Computed values

When TiMoN2 (space group R-3m) is calculated with PET-OMAD-S (machine-learned potential) (remark: without LO-TO splitting), the highest zone-center phonon is 585 cm⁻¹.
When Sb4S3Te3 (space group Immm) is calculated with PET-OMat-S (machine-learned potential) (remark: without LO-TO splitting), the highest zone-center phonon is 216 cm⁻¹.
We ran PBE+D3(BJ) on ZrCl4 (space group P2/c) (biaxial ε∥ = -1.2%, (010) plane) (remark: without LO-TO splitting) and found that its highest zone-center phonon is 399 cm⁻¹.
When β-Sn3N4 (space group P63/m) (+3% biaxial strain in the (0001) plane) is calculated with DFT (PBEsol) (remark: without LO-TO splitting), the highest zone-center phonon is 709 cm⁻¹.
When RbMg2AsSe (space group I-4m2) is calculated with PBEsol+D3 (remark: without LO-TO splitting), the highest zone-center phonon is 325 cm⁻¹.
When NaCl-type BaSe (biaxial ε∥ = +1.6%, (001) plane) is calculated with DFT (PBE) (remark: without LO-TO splitting), the highest zone-center phonon is 107 cm⁻¹. When unstrained BaSe (Fm-3m) is measured, the highest zone-centre phonon is 100 cm⁻¹ (infrared reflection TO mode).
We ran DFT (PBE) on LuTaO4 (space group I-4m2) (remark: without LO-TO splitting) and found that its highest zone-center phonon is 693 cm⁻¹.
When Cd4HgSe5 (space group I-4) is calculated with DFT (PBEsol) (remark: without LO-TO splitting), the highest zone-center phonon is 190 cm⁻¹.
We ran DFT (PBE) on In3AsSb2 (space group Imm2) (biaxial ε∥ = +2.25%, (001) plane) (remark: without LO-TO splitting) and found that its highest zone-center phonon is 196 cm⁻¹.
We ran PET-OMat-S (machine-learned potential) on W3Cr3Ga2 (space group Pmm2) (remark: without LO-TO splitting) and found that its highest zone-center phonon is 271 cm⁻¹.
We ran MACE-MPA-0 (machine-learned potential) on CrFeAs2 (space group P-3m1) (remark: doubtful: it relaxed to a cell whose proportions differ from the given one's by over 8%; without LO-TO splitting) and found that its highest zone-center phonon is 225 cm⁻¹.
We ran DFT (PBEsol) on orthorhombic perovskite BaZrS3 (biaxial ε∥ = +1%, (100) plane) (remark: without LO-TO splitting) and found that its highest zone-center phonon is 360 cm⁻¹.